DFT results

MS-PBEl gives Rb2AsOF5 (I4mm, No. 107) an atomic volume of 19.5 Å³/atom.

r2SCAN-L gives Mo2Co (I4/mcm, No. 140) (fixed Ta2Co cell) a near-Fermi-level density of states (DOS, window half-width ≈ 0.2 eV) of 1.237 states/eV per atom.

SCAN gives Ga3P2As (Pmn2_1, No. 31) (fixed Al3P2As cell) a calculated smallest valence-to-conduction band gap at the same k-point of 1.443 eV.

rev-vdW-DF2 predicts that In4As3N (Pm-3m, No. 221) has a near-Fermi-level density of states (DOS, window half-width ≈ 0.4 eV) of 0.538 states/eV per atom.

MACE-MPA-0 (machine-learned potential) predicts that NaZnCdAlSe3S (P1, No. 1) has an E_f of -0.87 eV atom⁻¹.

DFT (PBEsol) gives Nb2Ni4Al3Ge3 (I4/mmm, No. 139) (pressure: 10 GPa) (remark: without LO-TO splitting) a highest phonon wavenumber at q = 0 (without LO–TO splitting) of 361 cm^-1.

optPBE-vdW predicts that BaNiPF (P4/nmm, No. 129) has an atomic volume of 19.2 Å³/atom.

hybrid DFT (HSE06) gives β-hafnium molybdate (C2/c, No. 15) (ε_biax = +2% in the (001) plane, all other strains zero) an average nearest-neighbor distance of 1.825 angstrom, a shortest Hf nearest-neighbour distance of 2.153 angstrom and a longest Hf–neighbour distance in the first coordination sphere of 2.361 angstrom.

DFT (LDA) predicts that CoSnSi (F-43m, No. 216) has an atomic volume of 15.4 Å³/atom.

DFT (r2SCAN) predicts that Sn2CN4 (Aea2, No. 41) (uniaxial [001] strain of -1.2%) has an atomic volume of 18.8 Å³/atom.

N12 gives Ca2AuZn2 (Immm, No. 71) an E_f of -0.33 eV atom⁻¹.

DFT (r2SCAN) gives ZnSnBi2 (I-42d, No. 122) (uniaxial [001] strain of +1.5%) (remark: without LO-TO splitting) a highest phonon wavenumber at q = 0 (without LO–TO splitting) of 169 cm^-1.

DFT (r2SCAN) predicts that ScInN2 (P4/nmm) (+0.75% biaxial strain in the (001) plane) has an atomic volume of 12.2 Å³/atom.

DFT (r2SCAN) gives Cd2Mg2SeS3 (C2) a hole effective mass (harmonic mean over directions) of 0.540 m_e.

As measured, unstrained BN (F-43m) has a volume of 5.91 Å³/atom (diffraction). GFN1-xTB (tight binding) gives r-boron nitride (uniaxial [11-20] strain of -2%) an atomic volume of 9.1 Å³/atom.

DFT (PBEsol) predicts that Mo2GaC (P-6m2) has a lowest optical phonon frequency at Γ (imaginary shown as negative) of 118.9 cm^-1, a 300 K lattice-scattering resistivity in the basal plane of 19.99 uOhm cm, a phonon-limited electrical resistivity ρc at 300 K of 53.35 uOhm cm, an EPC constant λ of 0.516 and an electron mean free path (EMFP) at 300 K of 4.966 nm.

DFT (PBEsol) gives half-Heusler ZrCoBi (uniaxial [110] strain of -2%) an E_strain of 4.013 meV per atom and a stress along the uniaxial loading direction (positive for tension) of -3.328 GPa.

PET-OMat-S (machine-learned potential) gives BaCa2Br6 (P-31m) (+1.2% uniaxial strain along [0001]) an atomic volume of 38.3 Å³/atom.

DFT (PBEsol) predicts that LaInSeS (Pm, No. 6) has a lowest optical phonon frequency at Γ (imaginary shown as negative) of 45.86 cm^-1.

DFT (PBEsol) predicts that ordered CsLiSe0.5Te0.5 (P4mm, No. 99) has an ε(0) of 9.3.

DFT (PBEsol) gives Fe3Se4 (Fd-3m) (at 5 GPa) (remark: doubtful; without LO-TO splitting) a highest phonon wavenumber at q = 0 (without LO–TO splitting) of 348 cm^-1.

MACE-MPA-0+D3(BJ) (machine-learned potential) predicts that LaBiO2S (I4mm, No. 107) has a lowest optical phonon frequency at Γ (imaginary shown as negative) of 66.35 cm^-1.

MS2 gives MoCuAl2 (P4/mmm, No. 123) a net magnetization of 0.14 μ_B/atom.

DFT (r2SCAN) gives LaTiSiGe2 (I-4m2) a near-Fermi-level density of states (DOS, window half-width ≈ 0.2 eV) of 0.627 states/eV per atom, a ħω_p (directional average) of 2.819 eV, an intraband plasma energy for polarisation parallel to the basal plane of 3.047 eV, a c-axis unscreened plasma energy of 2.297 eV, a ρ0λ averaged over transport directions of 21.98 10⁻¹⁶ Ω m² and a resistivity–mean free path product in the basal plane of 18.90 10⁻¹⁶ Ω m².